At the DFT-r2SCAN level, Cu3SbS4 [P-43m] shows a lattice constant a of 5.373 Å, a density of 4.717 g/cm³, a mean distance to the nearest neighbour of 2.308 Å, a shortest distance from Cu to its first shell of neighbours of 2.286 Å and a longest distance from Cu to its first shell of neighbours of 2.286 Å. In experiments on Cu3SbS4 (famatinite, I-42m), the density is 4.687 g/cm³ (298 K, mineral, pycnometric).
At the DFT-HSE06 level, Cs2ZnSiTe4 [I-42m] shows a lattice constant a of 9.192 Å, a lattice constant c of 7.172 Å, a density of 4.766 g/cm³, a mean distance to the nearest neighbour of 2.822 Å and a mean distance from Cs to its 10 nearest neighbours of 3.872 Å.
According to DFT-r2SCAN, rock-salt InN [Fm-3m] has a lattice constant a of 4.655 Å, a density of 8.482 g/cm³, a mean distance to the nearest neighbour of 2.328 Å and a mean distance from N to its 6 nearest neighbours of 2.328 Å. When InN (P63mc) is measured, the density is 6.81 g/cm³ (298 K).
According to HSE06+D3, NiO2 [P63mc] (ε_biax = -1.5% in the (0001) plane) has a lattice constant a of 2.719 Å, a lattice constant c of 9.244 Å, a density of 5.088 g/cm³, a mean distance to the nearest neighbour of 1.835 Å, a shortest distance from Ni to its first shell of neighbours of 1.835 Å and a longest distance from Ni to its first shell of neighbours of 1.835 Å.
According to DFT-r2SCAN, Ta2Nb5 [R-3m] has a lattice constant a of 4.672 Å, a lattice constant c of 20.04 Å, a density of 10.87 g/cm³ and a mean distance to the nearest neighbour of 2.847 Å.
At the DFT-r2SCAN level, ordered Mo0.75W0.25O3 [Cm] (ε_biax = -1.2% in the (001) plane) shows a lattice constant a of 10.58 Å, a lattice constant b of 10.57 Å, a lattice constant c of 4.009 Å, a density of 4.918 g/cm³, a mean distance to the nearest neighbour of 1.754 Å and a shortest distance from Mo to its first shell of neighbours of 1.712 Å.
According to DFT-r2SCAN, Zn6S2SeTe3 [P3m1] has a lattice constant a of 4.109 Å, a lattice constant c of 20.11 Å, a density of 5.187 g/cm³ and a mean distance to the nearest neighbour of 2.457 Å.
At the DFT-r2SCAN level, In2AlN3 [P3m1] (at 10 GPa) shows a lattice constant a of 3.312 Å, a lattice constant c of 8.260 Å, a density of 6.320 g/cm³, a mean distance to the nearest neighbour of 1.983 Å, a shortest distance from Al to its first shell of neighbours of 1.827 Å and a longest distance from Al to its first shell of neighbours of 1.981 Å.
At the DFT-PBEsol level, B2 ScAg [Pm-3m] shows a lattice constant a of 3.383 Å, a density of 6.553 g/cm³, a mean distance to the nearest neighbour of 2.930 Å and a mean distance from Ag to its 8 nearest neighbours of 2.930 Å. Measurements on it find a = 3.412 Å (CsCl type, 298 K).
According to DFT-HSE06, SrCuO6I [P312] (uniaxial [1-100] strain of +1.5%) has a lattice constant a of 5.154 Å, a density of 5.064 g/cm³ and a longest distance from Sr to its first shell of neighbours of 2.535 Å.
According to DFT-r2SCAN, VNi5 [C2/m] (+1% uniaxial strain along [001]) has a lattice constant a of 7.901 Å, a lattice constant b of 3.432 Å, a lattice constant c of 5.027 Å, a density of 8.881 g/cm³, a mean distance to the nearest neighbour of 2.445 Å and a shortest distance from Ni to its first shell of neighbours of 2.445 Å.
According to DFT-r2SCAN, BeHgZn2S4 [R3m] (uniaxial [1-100] strain of +0.75%) has a lattice constant a of 3.802 Å, a lattice constant c of 37.99 Å, a density of 4.933 g/cm³, a mean distance to the nearest neighbour of 2.266 Å, a shortest distance from S to its first shell of neighbours of 2.078 Å and a longest distance from S to its first shell of neighbours of 2.526 Å.
According to DFT-r2SCAN, Sr2ZnO2Br2 [C2/m] (ε_biax = -1% in the (100) plane) has a lattice constant a of 11.54 Å, a lattice constant b of 3.976 Å, a lattice constant c of 7.785 Å, a density of 4.729 g/cm³, a mean distance to the nearest neighbour of 2.356 Å and a shortest distance from O to its first shell of neighbours of 1.794 Å.
According to DFT-r2SCAN, W2TiSi2C5 [P3m1] has a lattice constant a of 3.143 Å, a lattice constant c of 13.93 Å, a density of 7.411 g/cm³ and a mean distance to the nearest neighbour of 1.945 Å.
According to r2SCAN+D3(BJ), N3SO2F [Cc] (under 0.5 GPa pressure) (remark: doubtful: two programs disagree under rVV10) has a lattice constant a of 6.826 Å, a lattice constant b of 13.19 Å and a change in volume of -3.852 %. When N3SO2F (Cc) is measured, a = 7.002, b = 13.512, c = 5.017 Å (150 K, X-ray diffraction, on the paper's own axes).
At the DFT-r2SCAN level, Au2InAl3 [P-4m2] shows a lattice constant a of 4.324 Å, a lattice constant c of 6.233 Å, a density of 8.404 g/cm³ and a mean distance to the nearest neighbour of 2.642 Å.
According to DFT-r2SCAN, LaAgSeTe [R-3m] has a lattice constant a of 4.805 Å, a lattice constant c of 35.72 Å, a density of 6.325 g/cm³ and a mean distance to the nearest neighbour of 2.908 Å.
At the DFT-r2SCAN level, MgGa3 [P4/mmm] shows a lattice constant a of 4.148 Å, a lattice constant c of 4.116 Å, a density of 5.473 g/cm³ and a mean distance to the nearest neighbour of 2.922 Å.
According to DFT-r2SCAN, zinc blende GaAs (uniaxial [111] strain of +3.6%) has a lattice constant a of 5.715 Å, a density of 5.153 g/cm³, a mean distance to the nearest neighbour of 2.462 Å, a shortest distance from As to its first shell of neighbours of 2.462 Å, a longest distance from As to its first shell of neighbours of 2.513 Å and a mean transverse strain of -0.558 %. In the lab, unstrained GaAs (zincblende, F-43m) shows a = 5.653 Å (table headed low temperature) and a density of 5.3 g/cm³ (300 K).
At the DFT-HSE06 level, K2SiAs2 [Ibam] shows a lattice constant a of 7.035 Å, a lattice constant b of 13.33 Å, a lattice constant c of 6.376 Å, a density of 2.845 g/cm³, a mean distance to the nearest neighbour of 2.797 Å and a mean distance from Si to its 4 nearest neighbours of 2.379 Å. Experimentally, K2SiAs2 (Ibam) has a = 6.999 Å (quoted from Hurng et al., on the paper's own axes).
At the DFT-HSE06 level, Li2MgBr4 [Cmmm] shows a lattice constant a of 7.825 Å, a lattice constant b of 11.05 Å, a lattice constant c of 3.863 Å, a density of 3.558 g/cm³, a mean distance to the nearest neighbour of 2.692 Å and a shortest distance from Li to its first shell of neighbours of 2.751 Å. As measured, it has a = 7.779, b = 11.043, c = 3.865 Å (318 K, neutron powder diffraction, on the paper's own axes).
At the DFT-r2SCAN level, C15 CsBi2 shows a lattice constant a of 9.792 Å, a density of 7.793 g/cm³ and a mean distance to the nearest neighbour of 3.661 Å. In the lab, it shows a = 9.76 Å (C15 Cu2Mg type).
According to r2SCAN+D3(BJ), TiPt2S3Se3 [Cm] (-1.5% biaxial strain in the (001) plane) has a lattice constant a of 17.75 Å, a lattice constant b of 3.520 Å, a lattice constant c of 5.830 Å, a density of 7.035 g/cm³, a mean distance to the nearest neighbour of 2.403 Å and a shortest distance from S to its first shell of neighbours of 2.319 Å.
According to DFT-r2SCAN, InGa2AlN2As2 [Pm] (under 2 GPa pressure) has a lattice constant a of 6.350 Å, a lattice constant b of 3.542 Å, a lattice constant c of 6.360 Å, a density of 5.608 g/cm³, a mean distance to the nearest neighbour of 2.120 Å and a shortest distance from As to its first shell of neighbours of 2.331 Å.
According to DFT-r2SCAN, Mg3SSeTe [Cm] has a lattice constant a of 14.13 Å, a lattice constant b of 4.260 Å, a lattice constant c of 5.988 Å, a density of 3.168 g/cm³, a mean distance to the nearest neighbour of 2.536 Å and a mean distance from Mg to its 4 nearest neighbours of 2.611 Å.
At the DFT-r2SCAN level, HfZrTa2Ge2 [I4mm] shows a lattice constant a of 3.864 Å, a lattice constant c of 14.81 Å, a density of 11.67 g/cm³ and a mean distance to the nearest neighbour of 2.768 Å.
At the DFT-r2SCAN level, Rb2CaCdF6 [Fm-3m] shows a lattice constant a of 8.863 Å, a density of 4.173 g/cm³ and a mean distance to the nearest neighbour of 2.398 Å.
According to DFT-HSE06, Ga5PAsSb3 [Imm2] (under 1 GPa pressure) has a lattice constant a of 4.165 Å, a lattice constant b of 4.166 Å, a density of 5.349 g/cm³, a mean distance to the nearest neighbour of 2.531 Å and a mean distance from the Ga site to its 4 nearest neighbours of 2.550 Å.
According to DFT-r2SCAN, La3P2S [Immm] has a lattice constant a of 4.251 Å, a lattice constant b of 6.005 Å, a lattice constant c of 12.75 Å, a density of 5.211 g/cm³ and a mean distance to the nearest neighbour of 2.988 Å.
According to DFT-PBEsol, Ac4N2O3 [C2/m] has a lattice constant a of 12.58 Å, a lattice constant b of 3.806 Å, a lattice constant c of 9.679 Å, a density of 8.598 g/cm³, a mean distance to the nearest neighbour of 2.486 Å and a β of the conventional cell of 124.9 °.
According to DFT-r2SCAN, Ti6PdIn [Pm-3] has a lattice constant a of 5.137 Å, a density of 6.228 g/cm³ and a mean distance to the nearest neighbour of 2.580 Å.
At the HSE06+D3 level, Ca2Al2Se5 [P-3m1] (ε_biax = +0.5% in the (0001) plane) shows a lattice constant a of 4.026 Å, a lattice constant c of 16.77 Å, a density of 3.731 g/cm³, a mean distance to the nearest neighbour of 2.530 Å, a shortest distance from Ca to its first shell of neighbours of 2.852 Å and a longest distance from Ca to its first shell of neighbours of 2.917 Å.